Relaxed structures from a DFT study of Sc on Si's site in HfSiO4 (I41/amd)

They can include metastable forms and reference structures, such as a clean host or a free molecule. Learned potentials proposed many of the starting structures, and made any amorphous part.

A periodic cell (Hf42O168ScSi41, charge +1), relaxed in r2SCAN:
252
Lattice="-13.1625 0 5.9708 -6.5812 -13.1625 0 3.2906 3.2906 14.927" pbc="T T T"
O -4.515 -8.206 0.33
Si -3.302 -4.95 0.742
O -6.577 -10.253 0.956
O -7.099 -12.846 1.125
O -9.972 -12.753 1.787
O -3.297 -6.164 1.824
O -3.325 -3.742 1.83
Si -6.589 -4.942 2.237
Hf -3.31 -1.68 2.225
O -7.402 -12.37 2.494
O -7.8 -8.25 2.638
O -5.362 -8.29 2.668
O -1.248 -1.798 2.659
O -5.376 -1.647 2.655
O -11.977 -11.523 3.318
O -7.804 -4.937 3.323
O -5.376 -4.94 3.323
Hf -9.975 -11.549 3.664
Si -6.594 -8.264 3.729
Hf -9.874 -4.941 3.741
Hf -3.306 -4.933 3.732
Si -6.588 -1.648 3.737
O -9.868 -9.469 4.125
O -9.874 -7.026 4.132
O -3.327 -2.867 4.144
O -3.279 -0.436 4.111
O -3.305 -7.002 4.151
O -9.881 -2.856 4.168
O -13.164 -9.463 4.804
O -6.659 -9.465 4.834
O -13.169 -7.032 4.812
O -6.578 -7.032 4.801
O -6.596 -2.858 4.821
O -6.585 -0.424 4.812
O -0.044 -0.389 4.848
Hf -13.147 -11.522 5.237
Si -9.875 -8.246 5.207
Hf -13.168 -4.965 5.219
Hf -6.589 -4.945 5.213
Si -9.901 -1.635 5.244
Si -3.295 -1.644 5.212
Hf -6.412 -11.503 5.366
O -8.594 -11.524 5.458
O -15.234 -11.523 5.638
O -11.046 -11.531 5.597
O -11.097 -4.947 5.64
O -8.665 -4.935 5.639
O -4.518 -4.933 5.636
O -2.08 -4.919 5.631
O -17.748 -11.6 5.788
O -15.246 -8.257 6.305
O -11.092 -8.247 6.289
O -8.664 -8.215 6.293
O -4.511 -8.243 6.312
O -2.075 -1.655 6.286
O -11.119 -1.638 6.327
O -8.686 -1.602 6.332
O -4.511 -1.618 6.292
Si -9.772 -11.516 6.628
Si -16.398 -11.51 6.725
Hf -13.167 -8.239 6.713
Hf -6.593 -8.21 6.713
Si -9.882 -4.936 6.718
Si -3.297 -4.922 6.708
Hf -13.224 -1.751 6.72
Hf -6.587 -1.649 6.716
O -13.152 -10.312 7.119
O -13.171 -6.18 7.132
O -6.594 -6.147 7.118
O -13.152 -3.766 7.129
O -6.6 -3.712 7.124
O -6.578 0.434 7.123
O -6.539 -10.295 7.175
O 0.04 0.434 7.184
O -9.786 -10.304 7.723
O -3.2 0.442 7.73
O -16.537 -10.306 7.811
O -9.88 -6.15 7.797
O -3.297 -6.135 7.79
O -9.897 -3.712 7.797
O -3.299 -3.7 7.782
Sc -18.786 -11.673 7.874
O -10.014 0.471 7.852
Si -13.133 -11.518 8.21
Hf -16.462 -8.212 8.219
Hf -9.872 -8.228 8.185
Hf -3.288 -8.204 8.228
Si -13.172 -4.973 8.218
Si -6.597 -4.93 8.199
Hf -9.882 -1.657 8.232
Hf -3.286 -1.628 8.19
Si 0.048 1.652 8.26
O -14.382 -8.241 8.618
O -11.949 -8.242 8.614
O -7.798 -8.223 8.608
O -5.363 -8.213 8.628
O -7.81 -1.619 8.627
O -5.372 -1.624 8.61
O -1.209 -1.642 8.613
O -11.995 -1.471 8.606
O -14.35 -11.513 9.289
O -11.903 -11.513 9.265
O -14.39 -4.945 9.289
O -11.954 -4.946 9.29
O -7.814 -4.924 9.279
O -5.378 -4.929 9.269
O -1.183 1.655 9.31
O 1.263 1.656 9.328
Hf -9.832 -11.508 9.666
O -18.393 -11.361 9.69
Si -13.164 -8.229 9.7
Si -6.587 -8.219 9.696
Hf -9.882 -4.943 9.707
Hf -3.299 -4.899 9.675
Si -13.206 -1.584 9.707
Si -6.583 -1.625 9.7
Si 0.003 -1.639 9.701
Hf -16.362 -11.492 9.893
O -9.875 -9.444 10.084
O -9.885 -7.012 10.105
O -3.282 -6.976 10.113
O -9.909 -2.847 10.112
O -3.295 -2.827 10.089
O -3.287 -0.404 10.088
O -16.383 -9.426 10.155
O -9.844 -0.42 10.154
O -13.159 -9.443 10.785
O -6.59 -9.433 10.781
O -13.17 -7.006 10.774
O -6.607 -6.997 10.768
O -13.123 -2.824 10.773
O -6.594 -2.845 10.772
O -6.572 -0.409 10.781
O 0.011 -0.423 10.779
Si -16.448 -8.203 11.216
Si -9.891 -8.233 11.175
Si -3.293 -8.188 11.191
Hf -13.169 -4.919 11.186
Hf -6.594 -4.918 11.177
Si -9.871 -1.647 11.217
Si -3.293 -1.618 11.179
Hf 0.015 1.65 11.214
Hf -6.51 1.654 11.207
O -11.096 -4.93 11.604
O -8.671 -4.922 11.597
O -4.521 -4.862 11.558
O -2.078 -4.873 11.57
O -4.477 1.655 11.597
O -2.059 1.657 11.601
O -15.15 -11.507 11.682
O 2.084 1.681 11.653
O -17.561 -11.543 11.823
O -4.537 -8.184 12.241
O -15.237 -8.195 12.298
O -11.101 -8.233 12.261
O -8.678 -8.232 12.257
O -8.649 -1.654 12.289
O -11.082 -1.62 12.3
O -4.509 -1.621 12.259
O -2.075 -1.625 12.256
Si -3.305 -4.854 12.63
Hf -13.166 -8.215 12.688
Hf -6.627 -8.211 12.662
Si -9.881 -4.932 12.686
Hf -0.009 -1.651 12.683
Hf -13.16 -1.647 12.69
Hf -6.575 -1.638 12.692
Si -3.27 1.653 12.685
Si -9.734 1.644 12.821
O -13.134 -10.291 13.121
O -6.594 -10.297 13.113
O -13.16 -6.144 13.089
O -6.604 -6.134 13.069
O -13.159 -3.713 13.089
O -6.591 -3.707 13.093
O -6.554 0.438 13.117
O -0.016 0.425 13.086
O -3.327 -6.1 13.65
O -3.3 -3.679 13.744
O -9.87 -10.295 13.764
O -9.884 -6.153 13.76
O -9.873 -3.721 13.772
O -3.288 0.436 13.762
O -16.349 -10.283 13.855
O -9.75 0.421 13.868
Hf -3.415 -8.11 14.106
Hf -9.891 -8.226 14.167
Si -13.163 -4.93 14.171
Si -6.597 -4.93 14.165
Hf -9.861 -1.652 14.21
Hf -3.293 -1.633 14.182
Si -0.029 1.631 14.173
Si -6.56 1.653 14.2
O -5.441 -8.179 14.523
O -14.379 -8.209 14.601
O -11.951 -8.215 14.597
O -7.839 -8.198 14.587
O -1.218 -1.653 14.581
O -11.936 -1.648 14.603
O -7.791 -1.649 14.606
O -5.362 -1.637 14.596
O -14.381 -4.925 15.244
O -5.382 -4.935 15.242
O -7.804 -4.951 15.258
O -11.952 -4.932 15.258
O -5.35 1.648 15.28
O -1.242 1.628 15.252
O 1.174 1.561 15.259
O -7.763 1.653 15.302
Si -6.61 -8.233 15.649
Hf -3.306 -4.956 15.63
Si -13.166 -8.218 15.675
Hf -9.877 -4.938 15.67
Si -6.574 -1.644 15.681
Hf -3.294 1.641 15.677
Hf -9.835 1.655 15.746
O -16.441 -9.418 16.115
O -9.893 -9.446 16.088
O -9.89 -7.009 16.089
O -9.87 -2.867 16.097
O -3.29 -2.861 16.087
O -9.871 -0.427 16.134
O -3.297 -0.426 16.092
O -13.167 -9.431 16.765
O -13.17 -7.006 16.76
O -6.549 -7.049 16.772
O -13.164 -2.856 16.752
O -6.577 -2.864 16.756
O -6.582 -0.431 16.771
Si -9.912 -8.228 17.155
Hf -13.171 -4.924 17.156
Hf -6.574 -4.932 17.154
Si -9.875 -1.658 17.185
Hf -6.573 1.642 17.186
O -8.656 -4.955 17.576
O -11.096 -4.948 17.579
O -8.65 1.675 17.624
O -4.518 1.65 17.595
O -15.255 -8.194 18.269
O -11.106 -8.228 18.254
O -11.092 -1.665 18.262
O -8.658 -1.666 18.263
Hf -13.177 -8.232 18.632
Si -9.875 -4.952 18.652
Si -9.869 1.683 18.708
O -13.201 -6.181 19.093
O -13.159 -3.735 19.063
O -6.601 2.878 19.094
O -9.877 0.428 19.75
O -9.882 2.89 19.805
Si -13.174 -4.944 20.151
O -11.949 -1.653 20.571

A periodic cell (Hf42O168ScSi41, charge +3, atomic moments summing to 1.7 μB), relaxed in r2SCAN with forces of up to 0.22 eV/Å left:
252
Lattice="-13.1625 0 5.9708 -6.5812 -13.1625 0 3.2906 3.2906 14.927" pbc="T T T"
O -4.557 -8.339 0.372
Si -3.3 -4.938 0.738
O -6.916 -10.162 0.94
O -6.896 -12.724 1.391
O -9.886 -12.72 1.844
O -3.316 -6.163 1.817
O -3.295 -3.732 1.828
Sc -5.354 -10.451 1.984
Si -6.583 -4.909 2.238
Hf -3.312 -1.675 2.241
O -7.419 -12.148 2.362
O -7.824 -8.165 2.616
O -5.389 -8.459 2.657
O -1.22 -1.702 2.653
O -5.372 -1.635 2.656
O -12.005 -11.516 3.328
O -7.798 -4.935 3.317
O -5.365 -4.932 3.314
Hf -10.05 -11.517 3.713
Si -6.649 -8.26 3.727
Hf -9.877 -4.932 3.736
Hf -3.3 -4.926 3.745
Si -6.59 -1.643 3.736
O -9.874 -9.457 4.121
O -9.891 -7.02 4.131
O -3.308 -7.034 4.129
O -3.299 -2.857 4.137
O -3.285 -0.423 4.124
O -9.881 -2.845 4.152
O -6.684 -9.531 4.743
O -13.189 -9.476 4.81
O -13.174 -7.047 4.816
O -6.546 -7.049 4.787
O -6.582 -2.863 4.809
O -6.588 -0.422 4.813
O -0.042 -0.404 4.794
Si -9.87 -8.238 5.208
Hf -13.166 -4.985 5.205
Hf -6.587 -4.94 5.211
Si -9.886 -1.635 5.238
Si -3.286 -1.639 5.218
Hf -13.19 -11.537 5.253
Hf -6.407 -11.547 5.332
O -8.609 -11.532 5.446
O -15.319 -11.545 5.592
O -11.074 -11.519 5.619
O -8.663 -4.95 5.626
O -11.099 -4.947 5.638
O -4.511 -4.942 5.623
O -2.082 -4.939 5.623
O -17.897 -11.499 6.076
O -15.269 -8.253 6.32
O -11.087 -8.26 6.286
O -4.519 -8.272 6.292
O -8.643 -8.223 6.275
O -2.063 -1.657 6.288
O -11.1 -1.644 6.331
O -8.664 -1.646 6.31
O -4.506 -1.631 6.29
Si -9.776 -11.524 6.631
Hf -13.147 -8.256 6.7
Hf -6.581 -8.226 6.724
Si -9.876 -4.957 6.711
Si -3.296 -4.938 6.706
Hf -13.163 -1.828 6.739
Hf -6.58 -1.664 6.716
Si -16.402 -11.615 6.759
O -13.194 -10.327 7.122
O -6.526 -10.315 7.14
O -13.17 -6.204 7.126
O -6.59 -6.165 7.106
O -13.165 -3.794 7.128
O -6.592 -3.733 7.111
O -6.604 0.426 7.122
O 0.053 0.423 7.154
O -9.773 -10.312 7.721
O -3.198 0.431 7.723
O -16.427 -10.345 7.834
O -9.875 -6.177 7.783
O -3.3 -6.155 7.781
O -9.883 -3.74 7.793
O -3.295 -3.715 7.778
O -9.781 0.385 7.865
Si -13.133 -11.533 8.218
Hf -16.353 -8.161 8.233
Hf -9.854 -8.245 8.187
Hf -3.28 -8.22 8.219
Si -13.171 -5.009 8.221
Si -6.594 -4.949 8.19
Hf -9.851 -1.693 8.233
Hf -3.282 -1.636 8.19
Si 0.056 1.641 8.241
O -11.93 -8.268 8.604
O -14.351 -8.242 8.623
O -7.779 -8.239 8.601
O -5.351 -8.226 8.622
O -7.79 -1.663 8.623
O -1.204 -1.65 8.619
O -11.968 -1.616 8.607
O -5.361 -1.63 8.604
O -14.328 -11.527 9.323
O -11.89 -11.524 9.254
O -14.394 -4.97 9.282
O -11.953 -4.969 9.285
O -7.809 -4.948 9.273
O -5.376 -4.947 9.259
O -1.171 1.642 9.295
O 1.264 1.648 9.323
O -18.442 -11.559 9.516
Hf -9.82 -11.519 9.661
Si -13.125 -8.249 9.704
Si -6.572 -8.231 9.696
Hf -9.878 -4.968 9.698
Hf -3.305 -4.91 9.663
Si -13.169 -1.648 9.715
Si -6.567 -1.644 9.697
Si 0.006 -1.646 9.712
Hf -16.34 -11.601 9.865
O -16.42 -9.469 10.121
O -9.855 -9.457 10.084
O -9.873 -7.032 10.098
O -3.262 -6.984 10.121
O -9.891 -2.89 10.118
O -3.294 -2.837 10.092
O -3.278 -0.411 10.082
O -9.849 -0.474 10.16
O -13.145 -9.462 10.782
O -6.574 -9.443 10.783
O -13.153 -7.025 10.77
O -6.59 -7.014 10.772
O -13.141 -2.862 10.786
O -6.577 -2.861 10.769
O -6.57 -0.428 10.781
O 0.017 -0.431 10.794
Si -16.456 -8.25 11.197
Si -9.877 -8.247 11.175
Si -3.27 -8.195 11.198
Hf -13.163 -4.95 11.194
Hf -6.603 -4.932 11.165
Si -9.872 -1.697 11.225
Si -3.29 -1.62 11.174
Hf -6.505 1.635 11.213
Hf 0.025 1.64 11.216
O -8.671 -4.951 11.597
O -11.099 -4.947 11.6
O -4.532 -4.873 11.552
O -2.082 -4.87 11.561
O -4.468 1.653 11.595
O -2.044 1.652 11.598
O -17.566 -11.539 11.742
O -15.162 -11.544 11.67
O 2.091 1.703 11.675
O -15.241 -8.226 12.273
O -11.091 -8.246 12.257
O -8.665 -8.238 12.261
O -4.511 -8.192 12.26
O -11.094 -1.651 12.293
O -8.655 -1.676 12.294
O -4.504 -1.612 12.259
O -2.076 -1.619 12.261
Si -3.31 -4.849 12.604
Hf -13.163 -8.236 12.677
Hf -6.619 -8.234 12.659
Si -9.886 -4.943 12.681
Hf -13.162 -1.673 12.709
Hf -0.007 -1.658 12.694
Hf -6.581 -1.646 12.685
Si -3.257 1.667 12.676
Si -9.76 1.634 12.794
O -13.142 -10.306 13.115
O -6.591 -10.301 13.108
O -13.166 -6.161 13.087
O -6.595 -6.162 13.091
O -13.166 -3.731 13.093
O -6.634 -3.72 13.072
O -6.553 0.426 13.117
O 0.016 0.421 13.117
O -3.315 -6.083 13.645
O -3.32 -3.664 13.723
O -16.374 -10.297 13.833
O -9.852 -10.289 13.763
O -9.891 -6.159 13.759
O -9.885 -3.729 13.767
O -9.794 0.414 13.845
O -3.271 0.455 13.762
Hf -3.399 -8.092 14.096
Si -6.658 -4.93 14.146
Hf -9.886 -8.221 14.159
Si -13.173 -4.948 14.17
Hf -9.863 -1.657 14.208
Hf -3.294 -1.583 14.159
Si -6.564 1.642 14.198
Si 0.007 1.644 14.186
O -5.399 -8.293 14.568
O -14.376 -8.223 14.582
O -11.945 -8.227 14.582
O -7.82 -8.207 14.601
O -11.939 -1.656 14.607
O -5.357 -1.65 14.597
O -7.793 -1.646 14.603
O -1.224 -1.643 14.588
O -14.388 -4.94 15.244
O -5.442 -4.863 15.22
O -7.841 -4.959 15.258
O -11.965 -4.939 15.26
O -7.771 1.642 15.299
O -5.348 1.648 15.274
O 1.225 1.645 15.278
O -1.203 1.651 15.274
Hf -3.434 -4.814 15.537
Si -13.162 -8.226 15.65
Si -6.601 -8.224 15.663
Hf -9.906 -4.936 15.665
Si -6.578 -1.638 15.675
Hf -9.839 1.652 15.745
Hf -3.291 1.661 15.671
O -16.422 -9.421 16.117
O -9.88 -9.44 16.084
O -9.896 -7.004 16.085
O -9.876 -2.868 16.096
O -3.271 -2.837 16.087
O -9.873 -0.422 16.136
O -3.293 -0.405 16.086
O -13.159 -9.434 16.749
O -13.167 -7.014 16.741
O -6.546 -7.03 16.775
O -13.164 -2.863 16.767
O -6.597 -2.854 16.758
O -6.578 -0.427 16.765
Si -9.916 -8.223 17.142
Hf -13.183 -4.924 17.153
Hf -6.623 -4.91 17.155
Si -9.878 -1.656 17.182
Hf -6.58 1.636 17.179
O -11.121 -4.953 17.589
O -8.678 -4.962 17.582
O -8.65 1.697 17.642
O -4.52 1.666 17.594
O -11.107 -8.23 18.239
O -15.24 -8.199 18.305
O -11.091 -1.675 18.267
O -8.663 -1.665 18.264
Hf -13.137 -8.231 18.569
Si -9.898 -4.965 18.655
Si -9.863 1.708 18.734
O -13.222 -6.204 19.092
O -13.211 -3.754 19.1
O -6.629 2.903 19.113
O -9.867 0.435 19.764
O -9.867 2.902 19.874
Si -13.211 -4.983 20.169
O -11.946 -1.664 20.574

A periodic cell (Hf42O168ScSi41, atomic moments summing to 0.8 μB), relaxed in r2SCAN with forces of up to 0.15 eV/Å left:
252
Lattice="-13.1625 0 5.9708 -6.5812 -13.1625 0 3.2906 3.2906 14.927" pbc="T T T"
O -4.501 -8.198 0.314
Si -3.287 -4.936 0.742
O -6.582 -12.854 0.892
O -6.581 -10.181 0.887
O -9.85 -12.736 1.834
O -3.29 -6.153 1.823
O -3.287 -3.719 1.823
Sc -6.587 -11.516 2.237
Si -6.578 -4.926 2.233
Hf -3.282 -1.64 2.238
O -7.799 -8.249 2.643
O -5.364 -8.247 2.642
O -1.215 -1.625 2.642
O -5.356 -1.639 2.654
O -11.967 -11.517 3.331
O -7.794 -4.932 3.314
O -5.362 -4.929 3.312
O -7.92 -11.519 3.588
Si -6.581 -8.228 3.719
Hf -9.868 -4.939 3.727
Hf -3.289 -4.935 3.725
Si -6.573 -1.642 3.733
Hf -9.9 -11.516 3.825
O -9.864 -7.009 4.149
O -3.298 -7.005 4.146
O -9.856 -2.866 4.135
O -3.282 -2.864 4.146
O -9.898 -9.437 4.163
O -3.314 -0.434 4.161
O -13.167 -9.451 4.814
O -6.583 -9.43 4.824
O -13.159 -7.022 4.81
O -6.581 -7.006 4.795
O -6.575 -2.861 4.808
O -6.581 -0.428 4.816
O 0 -0.442 4.824
Hf -13.18 -11.521 5.235
Si -9.877 -8.219 5.234
Hf -13.16 -4.958 5.221
Hf -6.582 -4.934 5.215
Si -9.862 -1.651 5.214
Si -3.293 -1.653 5.231
Hf -6.584 -11.517 5.297
O -17.662 -11.519 5.622
O -11.087 -4.941 5.634
O -8.655 -4.934 5.635
O -4.509 -4.933 5.631
O -2.072 -4.933 5.631
O -15.241 -11.519 5.652
O -11.118 -11.515 5.675
O -8.679 -11.514 5.775
O -15.235 -8.234 6.3
O -11.092 -8.218 6.314
O -8.659 -8.226 6.312
O -4.506 -8.227 6.308
O -11.079 -1.673 6.286
O -4.509 -1.654 6.31
O -8.65 -1.64 6.299
O -2.075 -1.643 6.308
Hf -13.158 -1.672 6.625
Si -16.463 -11.517 6.729
Hf -13.164 -8.237 6.722
Hf -6.583 -8.226 6.718
Si -9.872 -4.934 6.715
Si -3.29 -4.933 6.707
Hf -6.581 -1.645 6.72
Si -9.919 -11.513 6.78
O -13.168 -10.303 7.144
O -13.164 -6.17 7.131
O -6.588 -6.152 7.117
O -13.161 -3.742 7.12
O -6.59 -3.719 7.121
O -6.587 0.426 7.143
O -6.586 -10.288 7.158
O -0.002 0.418 7.158
O -16.481 -10.299 7.804
O -9.925 -10.29 7.847
O -9.873 -6.149 7.797
O -3.29 -6.149 7.784
O -9.873 -3.717 7.794
O -3.292 -3.717 7.787
O -9.898 0.428 7.805
O -3.344 0.426 7.844
Si -13.161 -11.52 8.223
Hf -16.459 -8.231 8.207
Hf -9.876 -8.222 8.223
Hf -3.288 -8.224 8.215
Si -13.162 -4.949 8.204
Si -6.589 -4.937 8.198
Hf -9.875 -1.64 8.207
Hf -3.293 -1.64 8.218
Si -0.001 1.646 8.222
O -14.384 -8.232 8.626
O -11.95 -8.226 8.632
O -7.802 -8.22 8.626
O -5.364 -8.221 8.622
O -11.944 -1.625 8.612
O -7.802 -1.646 8.621
O -5.37 -1.649 8.625
O -1.215 -1.649 8.621
O -14.369 -11.518 9.304
O -11.948 -11.516 9.308
O -14.379 -4.945 9.283
O -11.947 -4.946 9.285
O -7.802 -4.935 9.281
O -5.37 -4.937 9.268
O -1.22 1.645 9.297
O 1.224 1.646 9.284
O -18.414 -11.519 9.556
Hf -9.876 -11.511 9.725
Si -13.169 -8.229 9.706
Si -6.581 -8.226 9.701
Hf -9.874 -4.933 9.698
Hf -3.29 -4.924 9.674
Si -13.161 -1.644 9.69
Si -6.587 -1.643 9.702
Si 0.003 -1.646 9.698
Hf -16.434 -11.517 9.794
O -16.431 -9.437 10.131
O -9.867 -9.435 10.136
O -9.872 -7.004 10.12
O -3.291 -7.001 10.102
O -9.878 -2.865 10.117
O -3.291 -2.847 10.097
O -9.846 -0.436 10.131
O -3.286 -0.421 10.128
O -13.163 -9.442 10.79
O -6.584 -9.443 10.779
O -13.168 -7.011 10.782
O -6.586 -7.006 10.776
O -13.161 -2.866 10.765
O -6.59 -2.861 10.777
O -6.581 -0.43 10.784
O 0 -0.43 10.777
Si -16.45 -8.218 11.201
Si -9.87 -8.216 11.205
Si -3.294 -8.22 11.179
Hf -13.161 -4.938 11.187
Hf -6.583 -4.933 11.18
Si -9.866 -1.653 11.202
Si -3.287 -1.643 11.194
Hf -6.568 1.645 11.201
Hf 0.005 1.643 11.185
O -15.207 -11.519 11.644
O -11.088 -4.937 11.606
O -8.656 -4.936 11.604
O -4.514 -4.879 11.553
O -2.066 -4.88 11.554
O -4.499 1.651 11.618
O -2.067 1.651 11.617
O -17.649 -11.519 11.744
O -4.521 -8.219 12.244
O -15.235 -8.216 12.281
O -11.087 -8.216 12.282
O -8.654 -8.216 12.284
O -8.651 -1.656 12.282
O -11.085 -1.647 12.279
O -4.506 -1.641 12.269
O -2.069 -1.643 12.27
Si -3.29 -4.887 12.619
Hf -13.161 -8.227 12.691
Hf -6.582 -8.225 12.683
Si -9.871 -4.938 12.684
Hf -13.161 -1.645 12.689
Hf -6.577 -1.646 12.687
Hf 0.004 -1.647 12.679
Si -9.824 1.643 12.746
Si -3.281 1.654 12.695
O -13.142 -10.299 13.107
O -6.574 -10.302 13.095
O -13.153 -6.152 13.092
O -6.579 -6.151 13.092
O -13.155 -3.719 13.089
O -6.588 -3.719 13.09
O -6.562 0.426 13.105
O -0.003 0.426 13.091
O -3.291 -6.128 13.626
O -3.289 -3.69 13.727
O -16.396 -10.295 13.808
O -9.864 -10.292 13.771
O -9.87 -6.153 13.766
O -9.869 -3.724 13.765
O -9.815 0.417 13.809
O -3.282 0.435 13.769
Hf -3.292 -8.225 14.105
Hf -9.872 -8.223 14.189
Si -13.155 -4.935 14.169
Si -6.587 -4.933 14.17
Hf -9.865 -1.656 14.189
Hf -3.285 -1.63 14.176
Si -6.562 1.645 14.181
Si -0.001 1.641 14.171
O -14.376 -8.221 14.592
O -11.943 -8.224 14.595
O -7.801 -8.225 14.608
O -5.378 -8.226 14.581
O -11.941 -1.652 14.592
O -7.789 -1.66 14.595
O -5.357 -1.648 14.59
O -1.212 -1.64 14.589
O -14.374 -4.934 15.239
O -5.37 -4.912 15.242
O 1.215 1.618 15.244
O -11.942 -4.935 15.253
O -7.8 -4.945 15.255
O -7.773 1.642 15.262
O -5.347 1.644 15.261
O -1.213 1.654 15.256
Hf -3.29 -4.911 15.577
Si -13.162 -8.226 15.672
Si -6.58 -8.227 15.685
Hf -9.869 -4.943 15.672
Si -6.572 -1.654 15.671
Hf -9.856 1.632 15.673
Hf -3.281 1.654 15.678
O -16.453 -9.446 16.088
O -9.878 -9.44 16.094
O -9.88 -7.011 16.092
O -9.866 -2.879 16.084
O -3.288 -2.841 16.074
O -9.867 -0.453 16.084
O -3.285 -0.413 16.088
O -13.159 -9.445 16.747
O -13.161 -7.007 16.746
O -13.156 -2.863 16.745
O -6.569 -0.437 16.748
O -6.561 -7.01 16.762
O -6.573 -2.87 16.752
Si -9.883 -8.225 17.174
Hf -13.159 -4.934 17.152
Hf -6.576 -4.943 17.167
Si -9.867 -1.664 17.165
Hf -6.568 1.641 17.156
O -11.089 1.588 17.537
O -8.64 1.587 17.537
O -11.085 -4.942 17.577
O -8.651 -4.945 17.58
O -4.497 1.649 17.58
O -15.229 -8.22 18.214
O -11.104 -8.227 18.249
O -11.085 -1.667 18.241
O -8.649 -1.668 18.24
Si -9.865 1.594 18.601
Hf -13.17 -8.227 18.654
Si -9.869 -4.947 18.657
O -13.165 -6.151 19.064
O -13.152 -3.718 19.06
O -6.581 2.858 19.064
O -9.867 2.839 19.602
O -9.866 0.395 19.703
Si -13.155 -4.932 20.141
O -11.944 -1.652 20.56
